| Crystal | Symmetry | Case | measured | Method | Remark | Result |
|---|---|---|---|---|---|---|
| rutile RuO2 | - | - | - | DFT (LDA) | - | C33 627.2 GPa; C44 116.3 GPa |
| ZnMgO2 | No. 31 | - | - | DFT (LDA) | doubtful: it includes the strain energy of another functional's geometry | E − E(P3m1 ordering) 0.536 meV atom⁻¹ |
| 10H-ZnS | No. 186 | under uniaxial strain of +3% in the [0001] direction | unstrained ZnS (10-layer polytype, P63mc): volume 19.76 Å³/atom (diffraction) | DFT (LDA) | - | mean atomic volume 19.3 A^3/atom |
| AlGa2N3 | No. 146 | - | - | DFT-PBE | - | static dielectric constant ε0 10.1 |
| TiSb | No. 194 | - | - | DFT-PBE | - | DOS near EF (about ±0.2 eV) 0.682 states/eV per atom |
| baddeleyite TiO2 | - | - | TiO2 (anatase, I41/amd): smallest direct gap 3.5 eV | HSEsol | - | calculated lowest direct bandgap 3.719 eV |
| SnPb2I6 | No. 164 | ε_biax = +3% in the (0001) plane | - | DFT (LDA) | - | strain energy per atom 6.074 meV atom⁻¹; average in-plane stress (tensile positive) 0.815 GPa |
| V2CN | No. 164 | ferromagnetic (10-10) planes stacked antiferromagnetically | - | DFT-PBEsol | - | calculated band gap Eg 0.00 eV |
| γ-Co2SiO4 | - | - | Co2SiO4 (orthorhombic, Pnma): ordered moment 3.3 μB (for Co, 4.2 K) | DFT-PBEsol | - | DOS near EF (about ±0.4 eV) 0.558 states/eV per atom; spin polarisation in the vicinity of the Fermi level -97.91 %; maximum atom-resolved spin moment 2.560 Bohr magnetons |
| NbSe2 | - | ultrathin sheet, in-plane εxx = εyy = -0.75% | - | DFT (LDA) | - | average nearest-neighbour interatomic distance 2.569 angstrom; z_max − z_min of the atomic positions 3.350 angstrom; shortest Se–X distance (X in the first shell) 2.569 angstrom; first-shell Se bond distance (max.) 2.569 angstrom |
| A-type Y2O3 | No. 164 | ε_biax = +1% in the (11-20) plane | unstrained Y2O3 (Ia-3): volume 14.81 Å³/atom (diffraction) | DFT-PBE | - | mean atomic volume 13.8 A^3/atom |
| BaPbZr2O6 | P4/mmm | - | - | DFT (r2SCAN) | - | calculated band gap Eg 3.80 eV |